Calculations on a sheet of SnS2 (+2% uniaxial strain along a shortest lattice vector) with GGA-PBE (remark: without LO-TO splitting) yield an ω_max(Γ) of 338 1/cm.
With MACE-MPA-0 (machine-learned potential), we obtain for GeHf2O6 in C222 (remark: without LO-TO splitting) an ω_max(Γ) of 894 1/cm.
With PET-OMat-S (machine-learned potential), we obtain for BaLa2Zr in P-6m2 (remark: without LO-TO splitting) an ω_max(Γ) of 133 1/cm.
As measured, unstrained KNbO3 (orthorhombic perovskite, Amm2) has a highest zone-centre phonon of 601 cm⁻¹ (ceramic, Raman). Calculations on KNbO3 in Amm2 (+3% shear strain between [001] and [010]) with GGA-PBE (remark: without LO-TO splitting) yield an ω_max(Γ) of 620 1/cm.
With GGA-PBEsol, we obtain for Zn4S2SeTe in Pmm2 (-3% biaxial strain in the (010) plane, other dimensions held) (remark: without LO-TO splitting) an ω_max(Γ) of 328 1/cm.
Calculations on ordered BiSbS1.5Te1.5 in Cm with MACE-MPA-0+D3(BJ) (machine-learned potential) (remark: without LO-TO splitting) yield an ω_max(Γ) of 231 1/cm.
Calculations on ordered InGa0.5Al0.5Se3 in P-6m2 with GGA-PBEsol (remark: without LO-TO splitting) yield an ω_max(Γ) of 353 1/cm.
Calculations on D022 tantalum trialuminide with PET-OMat-S (machine-learned potential) (remark: without LO-TO splitting) yield an ω_max(Γ) of 349 1/cm.
Experimentally, Ge (diamond, Fd-3m) at ambient pressure has a highest zone-centre phonon of 300.7 cm⁻¹ (single crystal, 298 K, Raman scattering). Calculations on germanium-IV (at 3 gigapascals) with SevenNet-0 (machine-learned potential) (remark: without LO-TO splitting) yield an ω_max(Γ) of 206 1/cm.
With GGA-PBE, we obtain for alpha-Zr in P63/mmc (remark: without LO-TO splitting) an ω_max(Γ) of 150 1/cm.
With PW91, we obtain for L12 PdCu3 (remark: without LO-TO splitting) an ω_max(Γ) of 240 1/cm.
With rigid-ion Morse (force field), we obtain for MgMnO2 in P3m1 (remark: without LO-TO splitting) an ω_max(Γ) of 676 1/cm.
Calculations on GeBiGa3Te7 in P3m1 with rVV10 (remark: without LO-TO splitting) yield an ω_max(Γ) of 161 1/cm.
Calculations on titanium monosulfide (TiS) in P-6m2 (uniaxial strain ε = -1% along [0001]) with GGA-PBEsol (remark: without LO-TO splitting) yield an ω_max(Γ) of 393 1/cm.
With PET-OMat-S (machine-learned potential), we obtain for K2AgSbCl6 in Fm-3m (at 4 GPa) (remark: without LO-TO splitting) an ω_max(Γ) of 322 1/cm.
With r²SCAN, we obtain for KCuH3 in I4/mcm ([110] axis strained by +2.4%, remaining dimensions unchanged) (remark: doubtful: the cells may differ in a second way, such as a distortion that only some of them made, so their differences needn't come from the stated change; without LO-TO splitting) an ω_max(Γ) of 1654 1/cm.